As measured, NaBr (Fm-3m) has a refractive index of 1.615 (n_infinity, electronic long-wavelength limit). Within r²SCAN+D3, rock-salt NaBr (Fm-3m) (remark: of the electrons alone, at long wavelengths) is found to have a refractive index (RI) of 1.66 and an optical anisotropy Δn of 0.000.

Experiment gives RhSi (P21/c) a volume of 13.04 Å³/atom (diffraction). monoclinic rhodium silicide (RhSi) (P2₁/c, #14) was studied in r²SCAN-L, where its volume equals 14 Å3/atom.

Within SCAN, monoclinic YCd₄O(BO₃)₃ (Cm, #8) is found to have a cell parameter a of 7.908 Å, a lattice parameter b of 15.698 Å, a unit-cell parameter c of 3.483 Å and a ∠(a, c) of 99.95 degrees.

Within HSE06+D3, alpha-YAl₃ is found to have a volume of 19 Å3/atom.

In experiments on Sn2Ta2O7 (Fd-3m), the volume is 13.08 Å³/atom (diffraction). pyrochlore Sn₂Ta₂O₇ was studied in revPBE+D3, where its volume equals 14 Å3/atom.

Experimentally, FeGe (P213) has an ordered moment of 1 μB (cubic B20, for Fe, quoted from earlier work). B20 FeGe was studied in rev-vdW-DF2, where its spin moment at the Fe site equals 1.12 Bohr magnetons.

Measurements on AgBr (Fm-3m) find a zone-centre TO phonon of 79.6 cm⁻¹ (single crystal, 298 K). rock-salt AgBr (Fm-3m) was studied in vdW-DF-cx, where its νTO(Γ) equals 90.8 cm⁻¹.

In the lab, C (Fd-3m) shows a C44 of 576 GPa (diamond, 300 K). C (Fd-3m) was studied in BEEF-vdW, where its elastic constant C33 equals 1058 GPa, its elastic constant C44 equals 562 GPa and its elastic constant C66 equals 562 GPa.